First-principles data

formula, symmetry, system, method, remark, result, experiment
Pb5C4Ge, "R3m, no. 160", at 1.5 GPa, PW91, -, average volume per atom 22 Å3/atom, -
PdNiGeSi, "Pm, no. 6", -, MACE-MPA-0 (machine-learned potential), without LO-TO splitting, top zone-centre optical mode 339 cm-1, -
neodymium oxyselenide, "P-3m1, no. 164", -, SevenNet-l3i5 (machine-learned potential), not the ground state, average volume per atom 20 Å3/atom, volume 19.12 Å³/atom (diffraction)
pyrophanite (manganese titanate), -, -1.5% isotropic strain within the (0001) plane, HSE06, -, calculated energy band gap 2.9 eV, -
VGe3, "Pm-3n, no. 223", -, PBE, -, net spin moment 0.4 μB/atom, -
Pt2Pd2GeSi3, "Pm, no. 6", uniaxially strained by -2.25% along [010], PBE, -, density of states within about 0.2 eV of the Fermi energy 0.286 states/eV per atom, -
MgHgZnS3, "P3m1, no. 156", -, PBEsol, doubtful, static dielectric constant 12, -
LaAl2B, "P6_222, no. 180", uniaxially strained by +2% along [11-20], LDA, -, density of states within about 0.4 eV of the Fermi energy 0.487 states/eV per atom, -
Ba2InBi, "Amm2, no. 38", +2.4% [100]/[001] shear strain, LDA, -, density of states within about 0.2 eV of the Fermi energy 0.646 states/eV per atom; ⟨v_F⟩ 3.080 10⁵ m/s, -
barium dititanate, "C2/m, no. 12", "(001) in-plane biaxial strain of +3%, no out-of-plane cell relaxation", r2SCAN, -, harmonic mean of the directional hole effective masses 3.397 m0, -
indium monosulfide, -, "two-dimensional (2D) nanosheet, uniaxial strain ε_yy = +0.75%, y in-plane and ⊥ shortest lattice vector", PBE, -, average distance from each atom to its closest neighbor 2.552 Å; thickness d from the bottommost to the topmost atom 5.172 Å; minimum distance from S to its nearest neighbors 2.552 Å; distance from sulfur to the furthest atom in its first coordination sphere 2.557 Å; lateral strain ε_lat (in-plane) -0.210 %, -
GeSi2O6, "C2, no. 5", +0.5% isotropic strain within the (001) plane, mBJ, -, average electron effective mass 0.64 m0, -